Benchmark for SmTl3 (Pm-3m)

Lattice constant a
- calculated, PBEsol: 4.753 Å
- experiment: 4.713 Å (diffraction)

Volume
- calculated, PBEsol: 26.84 Å³/atom
- calculated, PBE: 27.88 Å³/atom
- calculated, r2SCAN: 27.04 Å³/atom
- calculated, SevenNet-l3i5 (machine-learned potential): 27.9 Å³/atom
- experiment: 26.16 Å³/atom (diffraction)

Formation energy
- calculated, PBEsol: -0.338 eV/atom
- calculated, SevenNet-l3i5 (machine-learned potential): -0.294 eV/atom
- calculated, PBE: -0.278 eV/atom
- calculated, r2SCAN: -0.367 eV/atom
- experiment: -37.91 kcal/mol, or -0.411 eV/atom (formation enthalpy, AuCu3 type, 298 K, DTA)